Simulation summary

Q: What does PBEsol give for a (0001)-cut slab of germanium(IV) oxide (approx. thickness 10 Å, Se instead of the outermost O) (remark: doubtful: the gap is so narrow that the bands may be crossed or inverted)?
A: The calculated bandgap is 0.11 eV.

Task: estimate the PBEsol result for GaBiO$_{3}$ [R3c].
Answer: calculated bandgap 2.87 eV

Q: What does PBE+D3 give for Si3GeSn2 [P3m1]?
A: The calculated bandgap is 0.00 eV.

Q: What does PBE give for Ni$_{3}$PtPd$_{2}$Au$_{2}$ [Fmm2]?
A: The calculated bandgap is 0.00 eV.

Task: estimate the LDA result for CaGe [Cmcm].
Answer: calculated bandgap 0.00 eV

Task: estimate the HSE06@PBE result for the (10-10) surface of wurtzite GaP [P63mc] (6.7 Å film).
Answer: calculated bandgap 2.27 eV
Experimentally, GaP (P63mc) has a band gap of 2.19 eV (nanostructure, film, 10 K, photoluminescence excitation).

Q: What does PBE give for the (100) surface of BaBiO$_{2}$Cl [Cmcm] (8.7 Å thick film)?
A: The calculated bandgap is 1.44 eV.
In experiments on bulk BaBiO2Cl (Cmcm), the band gap is 3.71 eV (powder, UV-vis diffuse reflectance).

Task: estimate the PW91 result for YMn6Sn2Si2Ge2 [P6/mmm].
Answer: calculated bandgap 0.00 eV

Task: estimate the HSE06 result for the (11$\bar{2}$0) surface of MgCd$_{2}$O$_{3}$ [P3m1] (8.7 Å thick film).
Answer: calculated bandgap 2.14 eV

Q: What does HSE06@PBE give for the (10$\bar{1}$0) surface of trigonal potassium germanium fluoride (9.7 Å thick film)?
A: The calculated bandgap is 8.31 eV.

Task: estimate the PBE result for a (001)-cut slab of manganese monoboride (approx. thickness 8 Å, Fe instead of the outermost Mn).
Answer: calculated bandgap 0.00 eV

Task: estimate the PBE0@PBE result for the (11-20) surface of GaAlSb2 [R3m] (4.4 Å film).
Answer: calculated bandgap 2.40 eV